Simulation summary

Q: What does r2SCAN+rVV10 give for the (11-20) face of trigonal Mg2Ga2SeS4 (P3m1, no. 156)?
A: The surface energy is 0.70 J/m².

Q: What does r²SCAN give for hexagonal BaSnGe3O9 (P-6c2, no. 188)?
A: The calculated least direct gap is 3.84 eV.

Q: What does r2SCAN+U give for FeVMoO7 (P-1)?
A: The free energy of adsorbed OH is 2.54 eV, the overpotential of oxygen evolution is 1.31 V and the free energy of the step from OH to O is 2.33 eV.

Task: estimate the r²SCAN result for the (012) face of orthorhombic niobium nickel germanide (NbNiGe) (Pnma, no. 62) (without spin polarization).
Answer: work function 4.40 eV

Q: What does HSEsol give for cubic germanium telluride (F-43m, no. 216)?
A: The calculated band gap is 0.00 eV.
In experiments on GeTe (R3m), the optical gap is 0.8 eV (crystalline, approximate absorption edge, probably Burstein-shifted above the true gap).

Q: What does r²SCAN give for tetragonal ordered Mg0.5Zn4.5Cu (I41/amd, no. 141)?
A: The net moment is 0.00 μB per atom.

Q: What does r2SCAN+U (on a learned potential's structures, which DFT didn't relax again where its forces were small, with any size correction from that potential's own relaxations) give for Magnéli phase tetravanadium heptoxide?
A: The migration barrier for interstitial H in all three directions is 1.385 eV.

Q: What does HSE06 give for γ-tellurium dioxide?
A: The electronic permittivity is 4.09, the lowest optical vibration at Γ is 53 cm⁻¹ and the highest vibration at Γ, with the longitudinal shift is 849 cm⁻¹.
Experiment gives TeO2 (alpha, tetragonal paratellurite, P41212) an electronic permittivity of 5.38 (single crystal, along c, 300 K, FT-IR reflectance).

Q: What does r²SCAN give for the (100) face of cubic yttrium silver zinc sulfide (Y16AgZn7S32) (P-43m, no. 215)?
A: The surface energy is 0.56 J/m².

Task: estimate the r2SCAN+rVV10 result for orthorhombic CuPd(CN)4 (Cmcm, no. 63).
Answer: largest atomic moment 0.70 μB, magnetisation 0.00 T and lead of parallel spins over the best other order -3 meV per magnetic atom

Q: What does r2SCAN+rVV10 give for orthorhombic thallium barium iodide (TlBa3I7) (Cmcm, no. 63)?
A: The density is 4.57 g/cm³, the energy above competing phases is 89 meV/atom and the cohesive energy is 3.50 eV/atom.

Task: estimate the r²SCAN result for NdCo9Si4 (I4/mcm).
Answer: elongation of the equilibrium shape 1.035, flatness of the equilibrium shape 1, share of the equilibrium shape on its main form of face 40 %, mean surface energy of the equilibrium shape 2.18 J/m², formation energy of a 5 nm particle -0.187 eV per atom and sphericity of the equilibrium shape 0.98

Task: estimate the the study of doping limits (r2SCAN+rVV10, against HSE06's band edges) result for orthorhombic copper mercury indium sulfide (Cu2HgIn2S5) (C2221, no. 20).
Answer: p-type doping limit above the valence-band top 0.32 eV, n-type doping limit below the conduction-band bottom 0.26 eV and lower doping limit 0.26 eV

Q: What does r2SCAN, against HSE06's band edges give for Tl(Zn) in rhombohedral Ag2Zn(CO3)2 (R-3, no. 148)?
A: The defect's donor level, below the conduction-band bottom is 1.38 eV, the defect's acceptor level, above the valence-band top is 1.75 eV and the defect's deepest level, from the nearer band edge is 1.38 eV.

Q: What does r²SCAN give for KNdGeS4 (P21)?
A: The bulk modulus is 24 GPa.

Task: estimate the r²SCAN result for hexagonal Ca-Ni-Al compound CaNi2Al (P63/mmc, no. 194).
Answer: spin polarisation of the current, negative for the minority spin 0.00 %, lowest plasma frequency of any direction 3.26 eV, highest plasma frequency of any direction 6.32 eV, resistivity times mean free path 10.0 10⁻¹⁶ Ω m², resistivity times mean free path, along the best axis 7.7 10⁻¹⁶ Ω m² and resistivity times mean free path, along the worst axis 24.8 10⁻¹⁶ Ω m²